Within DFT (r2SCAN), V2Si in No. 194 is found to have a calculated VBM–CBM gap of 0.00 eV.
Within PBE0, zinc-blende AlSb (uniaxially strained by -1.6% along [110]) is found to have a calculated VBM–CBM gap of 2.31 eV. Experiment gives unstrained AlSb (F-43m) a band gap of 1.6 eV.
AgNO3 in R-3c was studied in DFT (r2SCAN), where its calculated VBM–CBM gap equals 1.94 eV.
Within WC, GeHfO4 in No. 65 is found to have a calculated VBM–CBM gap of 1.31 eV.
Within DFT-PBEsol, HfPdSi2 in Pmc21 is found to have a calculated VBM–CBM gap of 0.00 eV.
Gd3CeO4 in Amm2 was studied in HSEsol, where its calculated VBM–CBM gap equals 0.00 eV.
Within GW (G0W0@PBE), Mg3PAs in No. 67 is found to have a calculated VBM–CBM gap of 1.04 eV.
Within DFT (r2SCAN), Sn2Cu3Ag3 in No. 6 is found to have a calculated VBM–CBM gap of 0.00 eV.
ordered WS1.25Se0.75 in No. 6 (under biaxial strain of +3% in the (001) plane, other dimensions fixed) was studied in r²SCAN+D3(BJ), where its calculated VBM–CBM gap equals 0.60 eV.
GeSi7C8 in P3m1 (+1.5% uniaxial strain along [0001], other dimensions held) was studied in PBE+D3(BJ), where its calculated VBM–CBM gap equals 1.89 eV.
Within DFT (r2SCAN), CsRbMg2Cl6 in P-6m2 (-1% biaxial strain in the (0001) plane) is found to have a calculated VBM–CBM gap of 5.83 eV.
Sc2GaLaO6 in No. 146 ((10-10) plane strained biaxially by -3.6%) was studied in r²SCAN0, where its calculated VBM–CBM gap equals 7.10 eV.